Q: What does PBEsol give for tetragonal Al4FeTi3 in P4/mmm, #123?
A: The ρ is 4.340 g/cm³, the mean nearest-neighbour (NN) spacing is 2.669 angstrom, the unit-cell edge length a is 2.826 angstrom, the cell parameter along the c axis is 14.73 angstrom and the mean distance d_avg of the 14 nearest atoms from the Ti site is 2.961 angstrom.

Task: estimate the PET-MAD-S 1.6+D3(BJ) (machine-learned potential) result for triclinic C28H12F4N4O2S2 in P-1, #2 (remark: without LO-TO splitting).
Answer: highest-frequency Γ mode without LO–TO splitting 3193 1/cm

Task: estimate the r2SCAN result for hexagonal AgHF2 in P6_3/mmc, #194.
Answer: me* 0.57 m0

Task: estimate the PBEsol result for cubic ZnN2O6 in Pa-3, #205 (-1.6% uniaxial strain along [110]).
Answer: computed smallest valence-to-conduction band gap at the same k-point 3.386 eV

Q: What does LDA give for anti-CdCl2-type Cs2O (+1.5% biaxial strain in the (0001) plane)?
A: The volume per atom is 31.1 Å3/atom.
As measured, unstrained Cs2O (R-3m) has a volume of 33.10 Å³/atom (diffraction).

Task: estimate the BEEF-vdW result for GaBiTe2 in P-1.
Answer: DOS near EF (about ±0.4 eV) 0.343 states/eV per atom

Q: What does LDA give for HfTi2N in Cmmm?
A: The computed bandgap energy is 0.00 eV.

Q: What does rigid-ion Morse (force field) give for trigonal BaGe4O9 in P321, #150 (+1.6% biaxial strain in the (11-20) plane)?
A: The volume per atom is 14.3 Å3/atom.
Measurements on unstrained BaGe4O9 (P3) find a volume of 13.17 Å³/atom (diffraction).

Task: estimate the rev-vdW-DF2 result for rhombohedral C5N4 in R3c, #161 (+6.75% shear strain between [1-100] and [11-20]) (remark: doubtful).
Answer: directionally averaged hole effective mass (harmonic mean) 2.817 m0

Q: What does PBEsol+SOC give for tetragonal Cu4Ti3 in I4/mmm, #139 (+2.4% biaxial strain in the (001) plane, other dimensions held)?
A: The net magnetization is 0.05 Bohr magnetons per atom.

Q: What does r2SCAN+rVV10 give for CoPtIr2Si5 in P3m1?
A: The formation energy is -0.41 eV per atom.

Q: What does PET-OMAD-S (machine-learned potential) give for rhombohedral Hg6MgS7 in R3m, #160?
A: The G_Hill is 14.04 GPa, the modulus of elasticity (Hill average) is 39.00 GPa, the elastic modulus C11 is 78.90 GPa, the elastic modulus C12 is 53.68 GPa, the elastic modulus C13 is 42.98 GPa and the elastic modulus C33 is 88.14 GPa.

Task: estimate the PBEsol result for trigonal Pt2Si3 in P-3m1, #164.
Answer: volume per atom 15.8 Å3/atom

Q: What does r2SCAN give for ThCr2Si2-type Ni2BaAs2?
A: The computed bandgap energy is 0.00 eV.
In experiments on it, the band gap is 0 eV (metallic, no gap).

Q: What does PBEsol give for rhombohedral Al2Ga4InN7 in R3m, #160?
A: The volume per atom is 11.7 Å3/atom.

Q: What does LAK give for A15 SnNb3 in Pm-3n, #223 (+1% biaxial strain in the (001) plane)?
A: The DOS near EF (about ±0.2 eV) is 1.198 states/eV per atom.

Task: estimate the MACE-MPA-0 (machine-learned potential) result for hexagonal Co5Rh in P-62m, #189.
Answer: formation energy 0.02 eV per atom

Q: What does SevenNet-l3i5 (machine-learned potential) give for trigonal Co7Ti5 in P-3m1, #164 (remark: without LO-TO splitting)?
A: The highest-frequency Γ mode without LO–TO splitting is 346 1/cm.

Q: What does r2SCAN give for tetragonal AlCuAg2 in P4/mmm, #123?
A: The DOS near EF (about ±0.2 eV) is 0.280 states/eV per atom, the mean Fermi speed is 11.87 10⁵ m/s, the G_Hill is 34.91 GPa, the modulus of elasticity (Hill average) is 95.53 GPa, the elastic modulus C11 is 145.9 GPa and the elastic modulus C12 is 110.4 GPa.

Q: What does PBEsol give for monoclinic CoGe?
A: The unit-cell edge length a is 11.53 angstrom, the length of lattice vector b is 3.712 angstrom, the cell parameter along the c axis is 4.863 angstrom, the ρ is 8.517 g/cm³, the mean nearest-neighbour (NN) spacing is 2.365 angstrom and the β (conventional cell) is 99.67 degrees.
Measurements on CoGe (C2/m) find a = 11.65, b = 3.807, c = 4.945 Å (on the paper's own axes) and a density of 8.24 g/cm³ (Ni3Sn4 type, pycnometric).

Q: What does r2SCAN+D3(BJ) give for trigonal Al3Ga5Se5S3 in P3m1, #156 (at 3 GPa)?
A: The volume per atom is 21.8 Å3/atom.

Q: What does BEEF-vdW give for trigonal ZnSnTe2 in P3m1, #156 (remark: without LO-TO splitting)?
A: The highest-frequency Γ mode without LO–TO splitting is 189 1/cm.

Task: estimate the rMGGAC result for orthorhombic Ta2NiO6 in Cmmm, #65 (remark: not the ground state).
Answer: max. atomic spin moment ms 1.729 Bohr magnetons
In the lab, Ta2NiO6 (P42/mnm) shows an ordered moment of 1.6 μB (for Ni, 1.5 K, neutron powder diffraction).

Task: estimate the r2SCAN result for Ti5TaRu6 in Cmmm.
Answer: volume per atom 14.7 Å3/atom

Q: What does GAM give for monoclinic V3Mg2O8 in C2/m, #12?
A: The max. atomic spin moment ms is 1.017 Bohr magnetons.

Task: estimate the EAM (force field) result for orthorhombic AgNi in Pmma, #51.
Answer: G_Hill 30.39 GPa, modulus of elasticity (Hill average) 84.30 GPa, Hill-averaged Poisson ratio 0.387, polycrystalline longitudinal sound velocity 4.167 km s⁻¹, isotropic aggregate VS 1.788 km s⁻¹ and Debye temperature from elastic wave velocities 246.4 K

Q: What does r2SCAN give for orthorhombic Cu2AuGeTe4 in Aem2, #39?
A: The volume per atom is 27.4 Å3/atom.

Task: estimate the LDA result for 1T-VTe2 in P-3m1 (+0.5% uniaxial strain along [0001]).
Answer: net magnetization 0.16 Bohr magnetons per atom

Q: What does LDA give for PdTi austenite (at 5 GPa)?
A: The volume per atom is 14.5 Å3/atom.
When PdTi (Pm-3m) at ambient pressure is measured, the volume is 16.08 Å³/atom (diffraction).

Task: estimate the PBEsol result for tetragonal Bi2AgCa in P4/nmm, #129.
Answer: unit-cell edge length a 4.602 angstrom, cell parameter along the c axis 9.864 angstrom, ρ 8.996 g/cm³ and mean nearest-neighbour (NN) spacing 3.106 angstrom

Q: What does M06-SX give for PbS in P21/m (on the lattice of SnS)?
A: The computed bandgap energy is 1.43 eV.
In experiments on unstrained PbS (phase not stated), the band gap is 0.41 eV (bulk crystal).

Task: estimate the HSE06 result for tetragonal PbGa8 in I4/mmm, #139.
Answer: volume per atom 20.2 Å3/atom